DFT results

DFT (PBEsol) run on ordered In0.5Al0.5P (space group P-4m2), neutral antisite In on the P sublattice (InP), 32 atoms per supercell finished: computed widest gap near the Fermi level = 0.236 eV, computed gap between filled and empty levels = 0.000 eV [experimental value: In0.5Al0.5P (alloy, F-43m): smallest direct gap 2.69 eV (film, 5 K)]
DFT (PBE) run on GaAl5PAs5 (space group Pm), neutral Ga-on-Al antisite (site 1 of 5), 24-atom cell finished: computed widest gap near the Fermi level = 1.370 eV, computed gap between filled and empty levels = 1.370 eV
PBE+D3 run on GaAl5P3As3 (space group P1), Sb substituting for As (SbAs) (site 2 of 3), 1 of 6 replaced finished: computed widest gap near the Fermi level = 1.125 eV, computed gap between filled and empty levels = 1.125 eV
hybrid DFT (HSE06) run on ordered In0.75Ga0.25P (space group Cm) finished: computed widest gap near the Fermi level = 1.436 eV, computed gap between filled and empty levels = 1.436 eV [experimental value: In0.75Ga0.25P (P63mc): band gap 1.6 eV (nanostructure, 10 K, photoluminescence assigned to band-to-band emission)]